Fe2Ti2O7 (C2/m, #12) | HSE06 hybrid DFT | highest Γ-point phonon frequency without LO–TO splitting (HSE06) 921 cm^-1 | HSE06 Raman efficiency of the most intense line above 50 cm⁻¹ 260.2 10⁻⁹ per cm and steradian | HSE06-calculated total Raman efficiency S_tot for shifts above 50 cm⁻¹ without LO lines 1840.7 10⁻⁹ per cm and steradian | integrated intensity of the strongest Raman mode normalized to the total spectral area, calculated with HSE06 14 %
moncheite (platinum ditelluride) | r²SCAN, from the Fermi surface | average unscreened plasma frequency 4.34 eV [measured: plasma energy = 3.43 eV (in the basal plane, 10 K, Drude-Lorentz fit to infrared conductivity)]
Sr2Cu2ZrS5 (C2/m, #12) | r²SCAN+rVV10 | κL along a at 300 K (BTE, r2SCAN) 1.65 W/m-K | lattice contribution to the thermal conductivity along b at 300 K (Boltzmann transport, r2SCAN meta-GGA) 3.34 W/m-K | κL along c at 300 K (r2SCAN-BTE) 1.50 W/m-K | phonon mean free path at which the normalized cumulative κL reaches 0.5 (BTE with r2SCAN, T = 300 K) 13.5 nm | direction-averaged phonon thermal conductivity of the isotopically pure crystal at 300 K from the Boltzmann transport equation with r2SCAN 2.17 W/m-K | τ_4ph⁻¹/τ_tot⁻¹ for heat-carrying modes (r2SCAN-BTE, T = 300 K) 14.2 %
NiGeO3 (R-3) | Boltzmann equation in the hybrid HSE06 (remark: without scattering by spins) | ratio of maximum to minimum directional lattice thermal conductivity at 300 K from the Boltzmann transport equation with HSE06 1.13 | smallest principal value of the lattice thermal conductivity tensor at 300 K (HSE06) 15.6 W/m-K | direction-averaged lattice thermal conductivity κ_lat at 300 K from the HSE06 phonon BTE 16.94 W/m-K
chalcopyrite silver indium ditelluride | Boltzmann equation in r²SCAN | off-diagonal fraction κOD/κL at 300 K (BTE, r2SCAN) 4.52 % | lattice thermal conductivity anisotropy ratio κ_max/κ_min at 300 K (BTE, r2SCAN) 1.10 | lowest directional κL at 300 K (r2SCAN, phonon BTE) 1.83 W/m-K | average relative linewidth ⟨Γ/ω⟩ at 300 K from the r2SCAN phonon Boltzmann equation 5.26 % | orientation-averaged phonon thermal conductivity at 300 K from r²SCAN Boltzmann transport calculations 1.89 W/m-K | average lattice thermal conductivity at 300 K for a grain size of 20 nm (r2SCAN) 0.569 W/m-K [measured: thermal conductivity = 0.8 W/(m K) (chalcopyrite, polycrystal, total thermal conductivity)]
Ca3PtZn2 (Pnma, #62) | r2SCAN meta-GGA | volume per atom 25.9 Å³ per atom
K3EuV2O8 (P21/m, #11) | harmonic phonons in HSE06 (with PBEsol+U's Born charges) | HSE06 rms displacement of V along one axis at 298 K 0.088 Å | centroid of the V partial vibrational density of states (VDOS) in HSE06 431 cm^-1
CaGdAlO4 (I4mm) | HSE06 hybrid DFT | calculated min. direct gap 4.98 eV [measured: CaGdAlO4 (I4/mmm): band gap = 4.5 eV (single crystal)]
LiAgO (I4/mmm, #139) | r2SCAN meta-GGA | formation enthalpy -1.12 eV atom⁻¹
NaGe2N3 (Cmc21) | r²SCAN+rVV10 | B0 155 GPa
Na6CdGe2 (C2/m, #12) | r2SCAN meta-GGA | formation enthalpy -0.15 eV atom⁻¹
DyCoSn (Pnma) | DFT (PBEsol) | formation enthalpy -0.54 eV atom⁻¹
PrNHCl (P63mc), (10-10) surface | r²SCAN+rVV10 (remark: 4f levels left out) | valence band maximum below the vacuum level 4.81 eV
Th2SiS (I41/amd, #141) | r2SCAN meta-GGA | volume per atom 25.7 Å³ per atom
Cd3TeSe2 (Fdd2, #43) | r²SCAN+rVV10 | formation enthalpy -0.65 eV atom⁻¹
Sr4Cu3Mn2O4Se4 (Ibam, #72) | r2SCAN meta-GGA | formation enthalpy -1.85 eV atom⁻¹
antiperovskite Ti3TlC | r2SCAN meta-GGA | shear modulus 81 GPa | elastic modulus 208 GPa
L21 MgNi2Sn | r2SCAN meta-GGA | plasma frequency anisotropy ωp,mid/ωp,max along the principal axes 1 | α_sol (flat surface) 42 % | T_vis (daylight, 10 nm thick film) 35 % | localised surface plasmon Q factor (−ε1/ε2) for 633 nm light 0.00 | R(633 nm) 38 % | 633 nm reflectivity contrast between light polarizations 0 points
LiSc4GeTe4 (I4/m) | r²SCAN+rVV10 | mass per unit volume 5.19 g/cm^3 | E_compound − E_competing phases 96 meV/atom | cohesive energy 4.49 eV atom⁻¹ | DOS(EF) 0.31 per eV per atom
Ti2ZnN (Cmcm, #63) | r2SCAN meta-GGA | spectral bandwidth of optical hyperbolicity 0.00 eV | chroma C* 3 | color coordinate L* 78 | redness (a*) -2 | CIE b* 3 | minimum plasma energy over polarizations 2.47 eV
Tb2CTe (R-3m, #166), temperature: 300 | r2SCAN meta-GGA | τ_4ph⁻¹/τ_tot⁻¹ for heat-carrying modes (r2SCAN-BTE, T = 300 K) 13.0 % | phonon mean free path at which the normalized cumulative κL reaches 0.5 (BTE with r2SCAN, T = 300 K) 14.3 nm
Mg2CdZn2Se5 (Imm2, #44) | strained cells' stresses (r²SCAN+rVV10) | P-wave modulus (AMSET input) 85 GPa
monazite-type CaSeO4 (P21/c) | r2SCAN meta-GGA | κL along a at 300 K (BTE, r2SCAN) 1.74 W/m-K | lattice contribution to the thermal conductivity along b at 300 K (Boltzmann transport, r2SCAN meta-GGA) 1.61 W/m-K | κL along c at 300 K (r2SCAN-BTE) 1.67 W/m-K | phonon mean free path at which the normalized cumulative κL reaches 0.5 (BTE with r2SCAN, T = 300 K) 5.5 nm | direction-averaged phonon thermal conductivity of the isotopically pure crystal at 300 K from the Boltzmann transport equation with r2SCAN 1.65 W/m-K | τ_4ph⁻¹/τ_tot⁻¹ for heat-carrying modes (r2SCAN-BTE, T = 300 K) 14.8 %
scandium orthoaluminate perovskite | r2SCAN meta-GGA | net spin moment 0.00 μB/atom